Simulation summary

compound & symmetry & system & theory & remark & result & expt. \\
\hline
AgCo₄Sn₅ & P4/mmm & - & r2SCAN & - & theoretical bandgap energy 0.00 eV & - \\
ordered Ba₀.₂₅Ca₀.₇₅GeO₃ & Pm & -3.6% biaxial strain in the (100) plane & HSE06 & - & theoretical bandgap energy 3.46 eV & - \\
AlGaS₂Se & Cmc2₁ & +0.8% biaxial strain in the (010) plane & GLLB-SC & - & harmonic mean of the directional hole effective masses 1.023 m_e & - \\
Ir₂NiW₃ & P4/mmm & - & MS-B86bl & - & V/N 14.2 A^3/atom & - \\
ScSbSe3 & P21/m & +0.8% biaxial strain in the (001) plane & rVV10 & - & V/N 27.4 A^3/atom & - \\
LaO₆Pb₂Ta & R3̄ & - & SevenNet-l3i5 (machine-learned potential) & without LO-TO splitting & maximum zone-center phonon frequency (no LO-TO splitting) 723 cm⁻¹ & - \\
Al₂InP₃ & Imm2 & - & SevenNet-0+D3(BJ) (machine-learned potential) & - & Debye temperature ΘD from the average sound velocity 368.6 K & - \\
TiZrVTe6 & Cm & +1.6% biaxial strain in the (001) plane & HSE06 & - & theoretical bandgap energy 0.00 eV & - \\
Co₂Ni₄PdRu & Pmmm & - & PBEsol & - & V/N 11.3 A^3/atom & - \\
LaO₄ScSr & I4mm & - & PBEsol & - & E_form -3.34 eV per atom & - \\
Br₄GePb & C2/m & - & HSE06 & doubtful: it includes the strain energy of another functional's geometry & E − E(C2) 13.18 meV/atom & - \\
IrTaTi₂ & P4/mmm & - & RPA@r2SCAN & - & E_form -0.49 eV per atom & - \\
Au₂In₂Sb & P3m1 & - & BEEF-vdW & - & DOS near EF (about ±0.2 eV) 0.442 states/eV per atom & - \\
ordered Ga₀.₁₂₅Al₀.₈₇₅P₀.₂₅As₀.₇₅ & Pm & -2% biaxial strain in the (100) plane & M06-2X & - & theoretical minimum direct band gap 4.249 eV & - \\
Cs2SnBrCl3I2 & Cm & - & r2SCAN & - & electron effective mass 0.44 m_e & - \\
Al₈NiTa₂Ti & Pmm2 & - & GAM & - & DOS near EF (about ±0.4 eV) 0.502 states/eV per atom & - \\
HgS & Pm3̄m & - & LDA & - & V/N 18.9 A^3/atom & HgS (F-43m): volume = 25.05 Å³/atom (diffraction) \\
GaLaNiSi & Cmcm & - & r2SCAN & without LO-TO splitting & maximum zone-center phonon frequency (no LO-TO splitting) 317 cm⁻¹ & - \\
BCuSSe & Cc & +1.6% biaxial strain in the (100) plane & sX-LDA & - & theoretical minimum direct band gap 2.361 eV; median optical transition energy 6.319 eV & - \\
Cr5B3 & I4/mcm & +1.5% biaxial strain in the (001) plane & r2SCAN & - & DOS near EF (about ±0.4 eV) 0.764 states/eV per atom; strain energy per atom 7.951 meV/atom; ⟨σ∥⟩ (tension positive) 9.208 GPa & - \\
ordered Mg₀.₅Hg₀.₅Se & P6̄m2 & - & PBEsol & - & E_form -0.61 eV per atom & - \\
FeRh₄SnZn₂ & P4/mmm & - & r2SCAN & - & total magnetic moment per atom 0.57 μB per atom & - \\
BaAu5 & P6/mmm & - & PBEsol & - & V/N 22.4 A^3/atom & volume = 21.23 Å³/atom (diffraction) \\
Cu₂FeGeSe₄ & Pmn2₁ & - & r2SCAN & not the ground state & total magnetic moment per atom 0.50 μB per atom & - \\